Computed values

Task: estimate the optB86b-vdW result for GeAsP (Pmc2₁, orthorhombic).
Answer: net magnetic moment μ 0.00 μB per atom

Task: estimate the r²SCAN+rVV10 result for HgS₂C₂N₂ (C2/m, monoclinic).
Answer: net magnetic moment μ 0.00 μB per atom

Task: estimate the r2SCAN result for rhombohedral KIO₃ (R3m, rhombohedral).
Answer: high-frequency dielectric constant ε_∞ 3.41, lowest zone-centre optical mode frequency 86 cm-1, ω_max(Γ) with LO–TO splitting 807 cm-1 and mean polar phonon frequency 98 cm-1

Q: What does a fit to the RPA's screening (on r²SCAN's bands) give for CdBaSiTe₄ (I4̄, tetragonal)?
A: The inverse screening length μ is 1.15 Å⁻¹.

Task: estimate the r²SCAN+rVV10 result for In3Sn4P3S4 (R3m) (remark: without LO-TO splitting).
Answer: top zone-centre optical mode 338 cm-1

Task: estimate the r²SCAN+rVV10 result for Mg₃BN₃ (P6̄m2, hexagonal).
Answer: ρ 2.43 g/cc, E_compound − E_competing phases 26 meV/atom and cohesive energy 4.80 eV per atom
Experimentally, Mg3BN3 (tetragonal, high-pressure phase) has a density of 2.75 g/cm³.

Q: What does r²SCAN+rVV10 give for TlCsF₂ (P4mm, tetragonal)?
A: The net magnetic moment μ is 0.00 μB per atom.

Task: estimate the r²SCAN, from the optical spectrum result for LiMgSn4 (P4/mmm).
Answer: Drude plasma frequency 6.35 eV

Q: What does r²SCAN+rVV10 give for Al₂BaSeI₆ (P1, triclinic)?
A: The shear elastic modulus is 5 GPa and the E is 12.5 GPa.

Task: estimate the r²SCAN+rVV10 result for Nd₃LiSiSe₄S₃ (P6₃, hexagonal).
Answer: ε_s 15.2

Task: estimate the full matrix elements in PBEsol, on HSE06's bands result for Au₃K₃Sb₂ (R3̄m, rhombohedral) (carriers: electrons).
Answer: electron mobility calculated with full electron–phonon matrix elements 220 cm²/(V s)

Task: estimate the r2SCAN result for YAl2C2 (P-3m1).
Answer: net magnetic moment μ 0.00 μB per atom

Task: estimate the HSE06 result for Li₂PoF₆ (P3̄1m, trigonal).
Answer: computed lowest direct bandgap 6.57 eV

Task: estimate the r2SCAN result for hexagonal ZrP (P63/mmc).
Answer: total solar absorptance of a smooth, flat surface 45 %, quasi-static Q_LSPR (−ε_1/ε_2) at 633 nm 0.14, power reflection coefficient at 633 nm 54 %, daylight transmittance at a film thickness of 10 nm 29 %, reflectance contrast between polarisations at 633 nm 17 points and ⟨ε_2^inter⟩ (λ = 800–2500 nm) 34.0

Task: estimate the HSE06 result for RbTlI2 (P4/mmm).
Answer: computed lowest direct bandgap 3.04 eV

Q: What does r2SCAN give for Ni₂LaN₂ (I4̄m2, tetragonal) (remark: the magnetic order is undecided)?
A: The largest site-resolved magnetic moment is 0.52 μB, the J_s is 0.00 T, the abs((N_↑ − N_↓)/(N_↑ + N_↓)) at E_F is 0.0 % and the energetic preference for ferromagnetism over the lowest-lying alternative ordering is -4 meV per magnetic atom.

Task: estimate the derived from G0W0 from r²SCAN result for CdZnSe2 (P3m1) (start: r²SCAN).
Answer: distance of the one-shot GW band gap from 1.7 eV 0.19 eV

Q: What does PET-OMAD give for TaSb (P6/mmm, hexagonal)?
A: The thermal pressure coefficient at room temperature from a machine-learning potential is 3.17 MPa/K.

Q: What does r²SCAN+rVV10 give for CaTe₃ (I4/mmm, tetragonal)?
A: The average volume per atom is 32.3 Å³ per atom.

Q: What does r2SCAN give for SnAuSrLiP (P3m1, trigonal)?
A: The average volume per atom is 24.6 Å³ per atom.

Task: estimate the r²SCAN+rVV10 result for SrTeI (P2₁/c, monoclinic).
Answer: electron effective mass for density of states calculations 1.47 m₀, smallest principal value of the conduction-band effective mass tensor 0.36 m₀, heaviest principal electron mass 3.57 m₀, energy of the next band above the CBM at the same k-point, relative to the CBM 0.15 eV, valence-band DOS effective mass 1.60 m₀ and minimum eigenvalue of the hole effective-mass tensor 0.08 m₀

Task: estimate the r²SCAN+rVV10 result for MgCs₂GeBr₆ (P6₃mc, hexagonal).
Answer: ρ 4.25 g/cc, E_compound − E_competing phases 23 meV/atom and cohesive energy 3.18 eV per atom

Task: estimate the r²SCAN+rVV10 result for Ba₄NaSb₃O (I4/mcm, tetragonal).
Answer: net magnetic moment μ 0.00 μB per atom

Task: estimate the r²SCAN, of the electrons alone result for BN (Immm, orthorhombic).
Answer: double refraction 0.265 and n 2.083
Experimentally, BN (hexagonal layered (hBN), P63/mmc) has a size of the birefringence of 0.9 (single crystal, at 250 nm, optically negative, imaging spectroscopic ellipsometry). Experimentally, BN (zincblende, F-43m) has a refractive index of 2.117 (nominally at 540-590 nm).

Q: What does a relaxation time of 10 fs in r²SCAN with spin-orbit coupling give for Be₂BaP₂ (I4/mmm, tetragonal) (temperature: 600, doping: 20)?
A: The peak thermoelectric power factor (PF) for electrons at 600 K with a constant relaxation time of 10 fs is 18.0 μW/(cm K²) and the p-type PF_max (600 K, τ = 10 fs) is 36.1 μW/(cm K²).

Task: estimate the r2SCAN result for ScLi₃F₆ (P321, trigonal).
Answer: shear elastic modulus 35 GPa and E 87 GPa

Q: What does isotropic Eliashberg theory in PBEsol, with spin-orbit coupling give for OsTc₂C (P6̄m2, hexagonal)?
A: The isotropic Migdal–Eliashberg critical temperature including the spin-orbit interaction is 0.3 K.

Q: What does r²SCAN with spin-orbit coupling, by independent particles and with the shift to HSE06's gap give for NaSbSe2 (C2/c) (gap: HSE06, wavelength: 589, thickness: 500)?
A: The variation of the optical absorption onset with polarisation (SOC included) is 0.79 eV, the absorption coefficient at 589 nm with SOC is 14.18 per μm, the maximum theoretical photovoltaic efficiency of a 500 nm thick absorber layer including spin-orbit coupling is 21.7 % and the ε_∞ (IPA+SOC) is 10.43.

Task: estimate the HSE06 result for NaSbTe₂ (R3̄m, rhombohedral).
Answer: average volume per atom 31.5 Å³ per atom

Q: What does r2SCAN give for Sn₂CuLa (Cmcm, orthorhombic)?
A: The average volume per atom is 24.5 Å³ per atom.

Task: estimate the r²SCAN+D4 result for GaSeCl (Pnnm, orthorhombic).
Answer: ρ 4.02 g/cc and E_compound − E_competing phases -42 meV/atom
In experiments on GaSeCl (phase not stated), the density is 3.54 g/cm³.

Task: estimate the DD-r²SCANH with spin-orbit coupling result for ZnSrF₄ (I4₁/a, tetragonal).
Answer: computed bandgap 11.08 eV